rock-salt vanadium(III) nitride [Fm-3m] | DFT (r2SCAN) | mean atomic volume: 8.9 A^3/atom [experiment: volume 8.79 Å³/atom (diffraction)]
B2 ScPt, (1 1 1) surface, terminated by a half-occupied layer of Sc over Pt | DFT (r2SCAN) | electron work function: 3.18 eV
ferrous niobate [Pbcn] | r²SCAN+U | mean atomic volume: 11.6 A^3/atom [experiment: volume 11.47 Å³/atom (diffraction)]
Ti2VSe6 [C2/m] | r²SCAN+rVV10 | mean atomic volume: 22.1 A^3/atom